Simulation summary

CoPtGeSi (#26), +3.6% [001]/[100] shear strain
functional: mBEEF
average DOS within approximately ±0.2 eV of the Fermi level: 0.196 states/eV per atom

Ba3FeRuO8 (#160)
functional: DFT (r2SCAN)
average volume per atom: 16.0 A^3/atom

C2Cl4N3As (Cmcm)
functional: HSE06+BSE
lowest direct exciton binding energy: 1.528 eV
lowest optically allowed excitonic transition energy: 3.015 eV
refractive index at λ = 589 nm from the Bethe–Salpeter equation: 1.968

Mo2ReS4Se2 (Cm), -1.5% biaxial strain in the (001) plane
functional: rev-vdW-DF2
average volume per atom: 18.1 A^3/atom

C13H11Br2N2Sb (Cm), at 2 GPa
functional: BEEF-vdW
average volume per atom: 11.7 A^3/atom
experimental value: C13H11Br2N2Sb (Cm) at ambient pressure: volume 12.23 Å³/atom (120 K, diffraction)

TiNi5 (C2/m)
functional: DFT (r2SCAN)
shortest Ni–X distance (X any atom): 2.461 Å

PtS2 (Pnnm), on the lattice of NiS2
functional: hybrid DFT (HSE06)
theoretical VBM–CBM gap: 0.00 eV
experimental value: unstrained PtS2 (P-3m1): band gap 0.7 eV (powder, quoted from Hulliger)

Pd4CoNiIn6 (#139)
functional: r²SCAN+rVV10
average DOS within approximately ±0.4 eV of the Fermi level: 0.331 states/eV per atom
electron spin polarization in an energy window around EF: -12.96 %
maximum site-projected spin moment: 1.575 μ_B

Sc3RhCo2 (I4/mmm), at 4.5 GPa
functional: MACE-MPA-0 (machine-learned potential)
average volume per atom: 15.3 A^3/atom

In2Si5 (#166)
functional: DFT (PBEsol)
average volume per atom: 18.9 A^3/atom

WCo2Al3 (#123)
functional: SevenNet-0 (machine-learned potential)
remark: doubtful: it relaxed to a cell whose proportions differ from the given one's by over 8%
arithmetic mean of the Voigt and Reuss shear moduli: 56.47 GPa
Young's modulus (Voigt–Reuss–Hill average): 155.3 GPa
second-order elastic constant C11: 258.2 GPa
second-order elastic constant C12: 181.4 GPa
second-order elastic constant C13: 191.8 GPa
second-order elastic constant C33: 225.7 GPa

ZnSiO3 (#62)
functional: TASK
lowest photon energy hν with α ≥ 10 μm⁻¹: 7.360 eV
reflectivity at 589 nm: 7.912 %
real refractive index (589 nm): 1.783
imaginary refractive index (589 nm): 0.000
real refractive index (193 nm): 2.012
imaginary refractive index (193 nm): 0.008
experimental value: ZnSiO3 (amorphous): refractive index 1.65 (at 589 nm)

Sr3Ru2O7 (I4/mmm), -1% biaxial strain in the (110) plane
functional: PBEsol+DMFT
largest persistent d-electron local moment in the paramagnet: 1.194 μ_B
maximum equal-time d-shell moment: 1.831 μ_B
quasiparticle mass enhancement: 2.618

Ti3Nb4N7 (R-3m)
functional: PET-OMat-S (machine-learned potential)
lowest optical-branch frequency at the BZ center (negative for an imaginary mode): 75.58 cm⁻¹

Co6PtNi5 (#71)
functional: DFT (r2SCAN)
magnetic moment: 1.27 μ_B/atom

Nb17O47 (#10)
functional: DFT (PBEsol)
remark: doubtful
formation energy: -2.37 eV atom⁻¹